Calculated properties

[DD-RSH-CAM with spin-orbit coupling] orthorhombic Ba2InSbSe5 [Cmc21], at the r2SCAN+rVV10 geometry: theoretical Eg (direct) = 2.23 eV
[RPBE] orthorhombic CuFe2S3: cell parameter a = 6.334 Å, b lattice parameter = 11.137 Å, lattice parameter c = 6.472 Å; vs observed: a = 6.226, b = 11.102, c = 6.455 Å (diffraction, on the paper's own axes)